When strontium oxide in No. 136 (in the BaO lattice) is calculated with SevenNet-0 (machine-learned potential) (remark: without LO-TO splitting), the top zone-centre optical mode is 323 cm⁻¹. In the lab, unstrained SrO (Fm-3m) shows a highest zone-centre phonon of 227 cm⁻¹ (infrared dielectric response).

When Y₃RhZn₂ in No. 123 is calculated with r²SCAN, the bulk modulus B0 is 77 GPa.

When Ba₂CrVSO₅ in No. 107 (in the Ba₂CrNbSO₅ lattice) is calculated with SevenNet-0 (machine-learned potential), the lowest optical-branch frequency at the BZ center (negative for an imaginary mode) is -185.8 cm⁻¹.

When La₂CuZnSi₂ in No. 38 is calculated with PBEsol, the density of states within about 0.4 eV of the Fermi energy is 0.682 states/eV per atom.

We ran DD-RSH-CAM on ordered Rb₂S₀.₅Se₀.₅ in No. 123 (in the K₄SSe lattice) and found that its computed minimum direct energy gap is 4.256 eV.

We ran HSE06 on Au₂AgIn in No. 139 and found that its density of states within about 0.2 eV of the Fermi energy is 0.255 states/eV per atom and its mean carrier speed at the Fermi energy is 14.67 10⁵ m/s.

We ran HSE06 on Cs₅AgCl₄ in No. 139 (in the Cs₅AgBr₄ lattice) and found that its computed minimum direct energy gap is 1.976 eV.

We ran RPA@r2SCAN on ordered Sn₀.₅Si₀.₅O₂ in No. 65 and found that its formation energy per atom is -2.30 eV per atom.